First-principles data

DFT (PBEsol) predicts that α-Ga2O3 (R-3c) (+0.75% uniaxial strain along [1-100]) has a cell volume per atom of 9.8 Å^3/atom. In the lab, unstrained Ga2O3 (C2/m) shows a volume of 10.44 Å³/atom (273 K, diffraction).
PET-MAD-S 1.6 (machine-learned potential) predicts that SnRbCsBrI5 (Imm2) has a cell volume per atom of 42.9 Å^3/atom.
DFT (PBE) predicts that ZrWSi4 (C2/m) has a cell volume per atom of 15.2 Å^3/atom.
DFT (PBE) gives FeLiPO4 (Fdd2) a cell volume per atom of 10.6 Å^3/atom. Measurements on FeLiPO4 (Pnma) find a volume of 10.41 Å³/atom (diffraction).
DFT (PBEsol) predicts that CsCl-type CoHf has a cell volume per atom of 15.2 Å^3/atom. In experiments on CoHf (Pm-3m), the volume is 15.84 Å³/atom (diffraction).
r²SCAN+rVV10 gives hcp Al (P63/mmc) a cell volume per atom of 15.9 Å^3/atom. When Al (Fm-3m) is measured, the volume is 16.60 Å³/atom (diffraction).
DFT (r2SCAN) gives monoclinic TaLaO4 (P21/c) a cell volume per atom of 13.7 Å^3/atom. Measurements on TaLaO4 (P21/c) find a volume of 13.63 Å³/atom (diffraction).
DFT (PBE) gives zincite (ZnO) (uniaxially strained by -1.6% along [1-100]) a cell volume per atom of 12.3 Å^3/atom. As measured, unstrained ZnO (P63mc) has a volume of 11.90 Å³/atom (293 K, diffraction).
DFT (PBE) predicts that Ruddlesden-Popper PbBa2O4 (P = 10 GPa) has a cell volume per atom of 16.8 Å^3/atom. When PbBa2O4 (I4/mmm) at ambient pressure is measured, the volume is 17.44 Å³/atom (diffraction).
DFT (PBE) predicts that Cr2WVN2 (P4mm) (remark: doubtful) has a cell volume per atom of 10.3 Å^3/atom.
LAK gives Cd2Ca (I4/mmm) a cell volume per atom of 27.5 Å^3/atom.
PET-MAD-S 1.6 (machine-learned potential) predicts that Cd2RbKO3 (R-3m) has a cell volume per atom of 26.7 Å^3/atom.
DFT (r2SCAN) predicts that GeBi2Se2Te2 (Imm2) (P = 2 GPa) has a cell volume per atom of 30.2 Å^3/atom.
PET-OMat-S (machine-learned potential) gives ordered SrHf0.5Ti0.5O3 (Fm-3m) a cell volume per atom of 13.2 Å^3/atom.
PBE+D3(BJ) predicts that ordered FeS0.75Te0.25 (P4mm) ((001) plane strained biaxially by +3%) (remark: doubtful) has a cell volume per atom of 17.1 Å^3/atom.
DFT (r2SCAN) gives NiSi2 (I4/mcm) (+1.6% biaxial strain in the (001) plane) a cell volume per atom of 12.5 Å^3/atom. Measurements on unstrained NiSi2 (Fm-3m) find a volume of 13.17 Å³/atom (diffraction).